DFT results

Task: estimate the SCAN result for NbHf2SiC4 (P3m1).
Answer: electronic density of states near the Fermi level (within about 0.2 eV) 0.402 states/eV per atom

Q: What does BEEF-vdW give for MgLa2Co2 (Cmmm) (-1.2% uniaxial strain along [001])?
A: The net magnetic moment μ is 0.3 μB/atom.

Q: What does PBEsol give for tetragonal Zn3P2 (remark: doubtful: the gap is so narrow that the bands may be inverted)?
A: The CBM effective mass is 0.15 m₀.

Q: What does vdW-DF2 give for MgVO3 (Cmcm) (+2.4% biaxial strain in the (100) plane, other dimensions held)?
A: The maximum local spin moment is 0.976 μB.

Q: What does PBEsol0 give for Hf4SnS9Se (P3m1) (at 2 GPa)?
A: The calculated band gap is 1.8 eV.

Task: estimate the HSE06 result for orthorhombic CsPbBr3 (-1.6% uniaxial strain along [010]).
Answer: calculated band gap 3.8 eV

Experiment gives Co (P63/mmc) an ordered moment of 1.71 μB (powder, for Co).
Task: estimate the LDA result for hcp Co (P63/mmc) (spins parallel).
Answer: electronic density of states near the Fermi level (within about 0.4 eV) 1.247 states/eV per atom, spin polarization near the Fermi level -8.68 % and maximum local spin moment 1.502 μB

Task: estimate the rMS-RPBEl result for VGe2 (P6222).
Answer: electronic density of states near the Fermi level (within about 0.2 eV) 0.618 states/eV per atom

Task: estimate the HISS result for TaGe2 (Pnma) (+1% uniaxial strain along [100]).
Answer: electronic density of states near the Fermi level (within about 0.4 eV) 0.339 states/eV per atom

Task: estimate the r2SCAN result for Nb2Ti3Cu4 (P-3m1).
Answer: K0 152 GPa

Task: estimate the PET-OMat-S (machine-learned potential) result for La2Ni3MnGa4 (P-4m2).
Answer: arithmetic mean of the Voigt and Reuss shear moduli 22.02 GPa, polycrystalline Young's modulus (Hill) 60.93 GPa, elastic constant C11 123.8 GPa, elastic constant C12 54.87 GPa, elastic constant C13 79.26 GPa and elastic constant C33 111.9 GPa

Task: estimate the LDA result for HfSn4Se10 (P-3m1) (+1% biaxial strain in the (0001) plane).
Answer: calculated band gap 0.4 eV

Q: What does PBEsol+U give for Ruddlesden-Popper Sr2TiO4 (+4.5% uniaxial strain along [110]) (remark: doubtful)?
A: The CBM effective mass is 0.71 m₀.

Task: estimate the PET-MAD-S 1.6 (machine-learned potential) result for Pb3CdTe4 (R-3m) (+2.4% biaxial strain in the (0001) plane).
Answer: cell volume per atom 34 Å^3/atom

Q: What does PBEsol give for Co2AlInO8 (P-1) (on the lattice of Ir2AlInO8)?
A: The electronic density of states near the Fermi level (within about 0.4 eV) is 0.560 states/eV per atom, the spin polarization near the Fermi level is -66.94 % and the maximum local spin moment is 0.975 μB.

Q: What does PBEsol give for CsLuZnF6 (P312) (on the lattice of CsScZnF6)?
A: The calculated band gap is 5.3 eV.

Task: estimate the PBEsol result for TaNiGe (P-62m).
Answer: R(589 nm) 48.60 %, n at 589 nm 3.866, n at 193 nm 2.362 and k at 193 nm 2.164

Q: What does r2SCAN give for CdBH5 (C2/c) (-0.5% biaxial strain in the (001) plane)?
A: The calculated band gap is 2.7 eV.

Task: estimate the PET-OMat-S (machine-learned potential) result for Co6BSn2 (P-62m).
Answer: elastic constant C44 59.02 GPa, VRH Poisson's ratio 0.372, longitudinal acoustic velocity (polycrystalline average) 4.727 km/s, polycrystalline transverse sound velocity 2.134 km/s and Debye temperature ΘD from the average sound velocity 308.2 K

Q: What does PBEsol give for Ca2Ga2O5 (Ima2) (-2% biaxial strain in the (001) plane)?
A: The cell volume per atom is 12 Å^3/atom.

Task: estimate the r2SCAN result for ordered Si1.5Sn0.5C (P3m1) (at 12 GPa).
Answer: electronic density of states near the Fermi level (within about 0.4 eV) 0.131 states/eV per atom

Q: What does TM give for YSc2GaN4 (P1) (P1 order with 50% unlike pairs) (remark: doubtful: it includes the strain energy of another functional's geometry)?
A: The heat of formation is -1.4 eV/atom.

Q: What does SevenNet-0 (machine-learned potential) give for Mn3Pt12Cu (P4/mmm)?
A: The heat of formation is -0.3 eV/atom.

Task: estimate the MACE-MPA-0 (machine-learned potential) result for Ir5Ag (P4/mmm).
Answer: arithmetic mean of the Voigt and Reuss shear moduli 116.2 GPa, polycrystalline Young's modulus (Hill) 304.8 GPa, elastic constant C11 562.5 GPa, elastic constant C12 161.8 GPa, elastic constant C13 176.1 GPa and elastic constant C33 340.9 GPa

Q: What does SCAN+rVV10 give for MgNi2O3 (Cmmm)?
A: The calculated band gap is 0.0 eV.

Q: What does PBEsol give for BaCuPS4 (I-4) (+4.5% biaxial strain in the (001) plane)?
A: The cell volume per atom is 25 Å^3/atom.

Task: estimate the SevenNet-l3i5+D3(BJ) (machine-learned potential) result for Ca6SO2Cl6 (P-31m).
Answer: cell volume per atom 22 Å^3/atom

Task: estimate the MACE-MPA-0+D3(BJ) (machine-learned potential) result for C2H6Cl5SeTa (Cmc21) (+2.25% shear strain between [001] and [100]).
Answer: strain energy per atom -0.032 meV/atom and shear stress -0.043 GPa

Q: What does SCAN give for LiZr3O6 (Cm)?
A: The electronic density of states near the Fermi level (within about 0.2 eV) is 0.359 states/eV per atom.

Q: What does r2SCAN give for BaFeCoP2 (F222)?
A: The calculated band gap is 0.0 eV.

Task: estimate the HSE06+D3(BJ) result for C9H7As3 (P-1) (at 4 GPa).
Answer: calculated minimum direct band gap 0.832 eV

Q: What does PBEsol+DMFT give for InCoGaF6 (C2)?
A: The maximum long-time d-shell magnetic moment in the paramagnetic phase is 2.946 μB and the largest instantaneous d-shell magnetic moment is 2.955 μB.